First-principles data

[PBE0@PBE] α-cristobalite SiO2, neutral He in an interstitial position, 24-atom cell: theoretical maximum gap around the Fermi energy = 8.505 eV, theoretical HOMO-LUMO energy gap ΔE_HL = 8.505 eV [expt.: undoped SiO2 (P3221): optical gap = 9.65 eV (low-loss EELS onset)]
[PBE] YIrCoSi2 (space group I-4m2), neutral Y antisite on the Co site, 25-atom cell: average outward movement of the atoms coordinating the defect site = 0.276 angstrom, max. displacement of host atoms = 0.276 angstrom
[LDA] CdZn3O4 (space group P3m1), (11-20) facet, 6.6 Å film: ionization potential = 6.33 eV
[r2SCAN] fcc Au: density of states N(E) averaged over approximately E_F ± 0.4 eV = 0.303 states/eV per atom
[HSE06] Ge4Se3Te, Al substituting for Ge (next to 2 Se and 1 Te) in a sheet, 1 in 16 (remark: doubtful: the k-mesh, or the interpolation on it, may be too coarse): theoretical maximum gap around the Fermi energy = 0.291 eV, total spin moment per cell = 1 Bohr magnetons, largest atomic spin magnetic moment = 0.155 Bohr magnetons
[PBE] YSc2In3AlGaN8 (space group Cm): formation energy per atom = -0.84 eV atom⁻¹
[PW91] SrNbO3 (space group R-3m): density of states N(E) averaged over approximately E_F ± 0.4 eV = 0.237 states/eV per atom
[PBE] Co, (0001) film, about 14 Å thick, with Ag for the outermost Co: magnetic moment = 1.12 μB per atom